When N$_3$Sc$_2$Y [#11] is calculated with r²SCAN+SOC, the cell volume per atom is 12.5 Å3/atom.

When C$_3$Ge$_2$NbSi$_4$ [#156] is calculated with rVV10, the cell volume per atom is 14.7 Å3/atom.

We ran DFT (PBE) on C$_3$NbTa$_2$ [#15] and found that its cell volume per atom is 11.2 Å3/atom.

We ran rev-vdW-DF2 on PbReS$_2$Se$_2$ [#156] and found that its cell volume per atom is 22.7 Å3/atom.

When Al$_2$CNTi$_4$ [#164] (-1.5% uniaxial strain along [1-100]) is calculated with PET-OMAD-S (machine-learned potential), the cell volume per atom is 13.1 Å3/atom.

We ran MACE-MPA-0 (machine-learned potential) on AlO$_7$ScSi$_2$ [#5] and found that its cell volume per atom is 10.8 Å3/atom.

We ran DFT (PBEsol) on PaIr3 [Pm-3m] (+2.4% biaxial strain in the (001) plane) and found that its cell volume per atom is 16.9 Å3/atom. Experimentally, unstrained PaIr3 (Pm-3m) has a volume of 16.57 Å³/atom (diffraction).

We ran DFT (PBE) on CaO$_3$Si [#167] and found that its cell volume per atom is 9.4 Å3/atom. Experiment gives CaO3Si (P-1) a volume of 12.56 Å³/atom (diffraction).

When CsF$_3$Pb [#140] is calculated with vdW-DF-cx, the cell volume per atom is 22.5 Å3/atom. When CsF3Pb (Pm-3m) is measured, the volume is 21.77 Å³/atom (diffraction).

When AgGaTe2 [I-42d] is calculated with DFT-LDA, the cell volume per atom is 28.7 Å3/atom. As measured, AgGaTe2 (I-42d) has a volume of 29.51 Å³/atom (diffraction).

When AlGaSe$_4$Zn [#82] (at 0.5 GPa) is calculated with DFT (PBEsol), the cell volume per atom is 23.3 Å3/atom.

We ran DFT (PBE) on Fe13Co3 [P4/mmm] (+3% biaxial strain in the (001) plane) and found that its cell volume per atom is 11.9 Å3/atom.

We ran PET-OMat-S (machine-learned potential) on AsCdClHg [#156] (at 1.5 GPa) and found that its cell volume per atom is 30.2 Å3/atom.

When BiLaReSb [#139] is calculated with MACE-MPA-0 (machine-learned potential), the cell volume per atom is 26.9 Å3/atom.

When C$_4$Ge$_2$Si$_3$Sn$_3$ [#156] is calculated with rev-vdW-DF2, the cell volume per atom is 17.1 Å3/atom.

We ran SevenNet-l3i5 (machine-learned potential) on H$_2$NbO$_6$Ta [#148] and found that its cell volume per atom is 9.1 Å3/atom.